crystal, symmetry, theory, remark, ω_max(Γ) [1/cm], experiment
barium gallate, #4, r²SCAN, without LO-TO splitting, 785, -
Mn3ScO6, #206, r²SCAN, without LO-TO splitting, 717, -
Ca3MgB8O16, #4, r²SCAN, without LO-TO splitting, 1474, -
metaboric acid, #14, r²SCAN, without LO-TO splitting, 3330, -
Cu2SiF8, #12, r2SCAN+U+rVV10, without LO-TO splitting, 721, -
LaMgTaO5, P4/nmm, r²SCAN, without LO-TO splitting, 960, -
zinc-blende gallium(III) phosphide, -, HSE06+D3, without LO-TO splitting, 378, highest zone-centre phonon = 364.8 cm⁻¹ (far-infrared ellipsometry)
BaY2S4, #62, HSEsol, without LO-TO splitting, 339, -
Zr3TiO8, #121, r²SCAN, without LO-TO splitting, 747, -
BaSr7Ti8O24, #221, r2SCANh, without LO-TO splitting, 848, -
magnesium cyanamide, #166, r2SCANh, without LO-TO splitting, 2159, -
CuAlSiAs2S, #20, r2SCANh, without LO-TO splitting, 456, -
ZnGeTe2, #122, r2SCANh, without LO-TO splitting, 165, -
BOF, Pca21, r²SCAN, without LO-TO splitting, 1349, -
Li2Sc2CO2, #166, GGA-PBEsol, without LO-TO splitting, 699, -
CsBa2GeO4F, #140, r²SCAN, without LO-TO splitting, 712, -